Crystal	Symmetry	Case	observed	Theory	Remark	Result
alpha-PbO2-type GeO₂	-	ε_biax = -1.5% in the (001) plane	unstrained GeO2 (P42/mnm): electronic permittivity = 4.1 (in the basal plane); unstrained GeO2 (quartz, P3121): refractive index = 1.735	DFT-r2SCAN	-	lowest optical phonon at the zone centre (negative if imaginary) 205.9 cm⁻¹; mean electronic relative permittivity 4.045; long-wavelength refractive index (mean over directions) 2.011
trigonal ZnSnSe	#156	lattice parameters set to HgSnSe values	-	HISS	-	lowest optical phonon at the zone centre (negative if imaginary) 44.96 cm⁻¹
B3As2Sb	I-4m2	-	-	DFT-r2SCAN	-	lowest optical phonon at the zone centre (negative if imaginary) 139.3 cm⁻¹; mean lattice thermal conductivity at 300 K 310.0 W/(m K); lattice thermal conductivity across the c axis at 300 K 379.4 W/(m K); mean lattice thermal conductivity at 300 K with a single isotope of each element 389.1 W/(m K)
Mg4Au4Cd3Ga	P-43m	-	-	DFT-PBEsol	-	lowest optical phonon at the zone centre (negative if imaginary) 55.66 cm⁻¹
hexagonal Ga₂S₃	-	-	Ga2S3 (γ, F-43m): electronic permittivity = 5.8 (298 K, infrared reflectivity)	DFT-r2SCAN	-	lowest optical phonon at the zone centre (negative if imaginary) 45.09 cm⁻¹; mean electronic relative permittivity 5.461; long-wavelength refractive index (mean over directions) 2.337
kesterite-type Ag₂ZnGeS₄	-	lattice parameters set to Ag₂ZnSiS₄ values	-	DFT-PBEsol	-	lowest optical phonon at the zone centre (negative if imaginary) 19.10 cm⁻¹
hexagonal YFCl₂	#194	-	-	HSE06+D3	-	lowest optical phonon at the zone centre (negative if imaginary) 16.68 cm⁻¹
TaIrPtNi	Pmmm	-	-	DFT-HSE06	-	lowest optical phonon at the zone centre (negative if imaginary) 85.44 cm⁻¹
NiTi martensite	-	under uniaxial strain of -1% in the [100] direction	-	DFT-HSE06	-	lowest optical phonon at the zone centre (negative if imaginary) 164.2 cm⁻¹
PtS	P42/mmc	-	-	PBEsol0+SOC	-	lowest optical phonon at the zone centre (negative if imaginary) 115.7 cm⁻¹
orthorhombic Mo₃AlGa₂Sb₃	#42	ε_biax = -1.6% in the (100) plane	-	DFT-r2SCAN	-	lowest optical phonon at the zone centre (negative if imaginary) 108.7 cm⁻¹
trigonal CV₂	#164	under uniaxial strain of +1.2% in the [112̄0] direction	-	DFT (LDA)	doubtful: the cells may differ in a second way, such as a distortion that only some of them made, so their differences needn't come from the stated change	lowest optical phonon at the zone centre (negative if imaginary) 255.4 cm⁻¹
orthorhombic InCl	#63	ε_biax = +0.75% in the (001) plane	-	DFT-r2SCAN	-	lowest optical phonon at the zone centre (negative if imaginary) 21.20 cm⁻¹; mean electronic relative permittivity 5.795; long-wavelength refractive index (mean over directions) 2.407
orthorhombic MgHf₂O₅	#63	-	-	PET-OMat-S+D3(BJ) (machine-learned potential)	-	lowest optical phonon at the zone centre (negative if imaginary) 65.06 cm⁻¹; mean lattice thermal conductivity at 300 K 9.626 W/(m K); mean lattice thermal conductivity at 300 K with a single isotope of each element 9.660 W/(m K)
NiGe	P213	-	-	DFT-r2SCAN	-	lowest optical phonon at the zone centre (negative if imaginary) 80.74 cm⁻¹
rhombohedral LiCa₂AgBr₆	#146	-	-	r2SCAN+D4	-	lowest optical phonon at the zone centre (negative if imaginary) 45.71 cm⁻¹; mean electronic relative permittivity 3.349; long-wavelength refractive index (mean over directions) 1.830; birefringence (extraordinary less ordinary index) -0.001
orthorhombic In₄AsSb₃	#25	-	-	DFT (LDA)	-	lowest optical phonon at the zone centre (negative if imaginary) 37.58 cm⁻¹
tetragonal V₂Mn₃Al	#123	-	-	DFT-PBEsol	-	lowest optical phonon at the zone centre (negative if imaginary) 132.2 cm⁻¹
TaNi5	Cmmm	-2.25% biaxial strain in the (001) plane	-	DFT-PBEsol	-	lowest optical phonon at the zone centre (negative if imaginary) 149.4 cm⁻¹
tetragonal TiCoSi	#129	at 5 GPa	-	DFT-PBEsol	-	lowest optical phonon at the zone centre (negative if imaginary) 174.9 cm⁻¹
HfTiWPd	P4mm	-	-	SevenNet-0 (machine-learned potential)	-	lowest optical phonon at the zone centre (negative if imaginary) 70.85 cm⁻¹
tetragonal TiTaCu	#129	at 3 GPa	-	DFT-r2SCAN	-	lowest optical phonon at the zone centre (negative if imaginary) 103.7 cm⁻¹
YIrH6	R-3m	-	-	DFT (LDA)	-	lowest optical phonon at the zone centre (negative if imaginary) 71.61 cm⁻¹
monoclinic IBr	#14	at 1 GPa	-	HSE06+D3(BJ)	doubtful: it relaxed to a cell whose proportions differ from the given one's by over 8%	lowest optical phonon at the zone centre (negative if imaginary) 21.74 cm⁻¹